Simulation summary

MgNiO2 (I41/amd); HSEsol (remark: not the ground state); cell volume per atom: 9.0 Å³/atom
Al4Pb (I4/m); hybrid DFT (HSE06); heat of formation: 0.23 eV per atom
monoclinic Al₂Si₂O₇ (C2/m); DFT (r2SCAN); cell volume per atom: 9.8 Å³/atom
tetragonal BaNi₂Ge₂O₇ (I4/mmm); hybrid DFT (HSE06) (remark: not the ground state); magnetic moment: 0.33 Bohr magnetons per atom
TiIr (Cmmm); TPSS; cell volume per atom: 14.8 Å³/atom; vs experimental value: TiIr (P4/mmm): volume 14.74 Å³/atom (diffraction)
tetragonal SrCu₂Te₂ (I4/mmm), -2.4% uniaxial strain parallel to [100]; rev-vdW-DF2 (remark: without LO-TO splitting); highest optical phonon frequency at Γ: 144 1/cm
monoclinic Zn₂CdHgS₃Se (Pm); DFT (r2SCAN); lowest ω_opt(Γ) (< 0 if imaginary): 26.17 1/cm
Ca2GeSe3 (P-3m1); DFT-PBEsol; total (electronic + ionic) dielectric constant: 34.3